Computed values

With GW (G0W0 from HSE06), we obtain for Ag2HgGeSe2Te2 (C2) a theoretical band gap of 0.75 eV.

With r2SCAN-L, we obtain for SbAl₄PAs₄ (Imm2, orthorhombic) a theoretical band gap of 0.00 eV.

Calculations on SC16 GaAs with vdW-DF-cx yield a theoretical band gap of 0.00 eV. Experiment gives GaAs (zincblende, F-43m) a band gap of 1.42 eV (298 K).

Calculations on Al₂SbBi (P4̄m2, tetragonal) (on the lattice of Ga2SbBi) with r²SCAN yield a theoretical band gap of 1.06 eV.

Calculations on Al₂In₂P₃Sb (Cm, monoclinic) (on the lattice of Ga2Al2P3Sb) with r2SCANh yield a theoretical band gap of 1.10 eV.

Calculations on CrNb₃C₂N₂ (P3m1, trigonal) (on the lattice of Nb3MoC2N2) with r²SCAN yield a theoretical band gap of 0.00 eV.

Calculations on NiCaSi₂ (Cmcm, orthorhombic) with SCAN yield a theoretical band gap of 0.00 eV.

With TASK, we obtain for SnAg₂MgSe₄ (I4̄2m, tetragonal) a theoretical band gap of 1.01 eV.

With HSE, we obtain for AlCdAg₆ (P4/mmm, tetragonal) a theoretical band gap of 0.00 eV.

With LDA, we obtain for Ca₃Sr₂BaO₆ (C2, monoclinic) a theoretical band gap of 2.60 eV.

Calculations on In₂ScYN₄ (I4̄m2, tetragonal) with r2SCANh yield a theoretical band gap of 2.23 eV.

Calculations on Ga₂Te₅ (I4/m, tetragonal) (+1% uniaxial strain along [100]) with MS-PBEl yield a theoretical band gap of 1.16 eV. As measured, Ga2Te5 (I4/m) has a smallest direct gap of 1.36 eV (film, optical absorption corrected for scattering).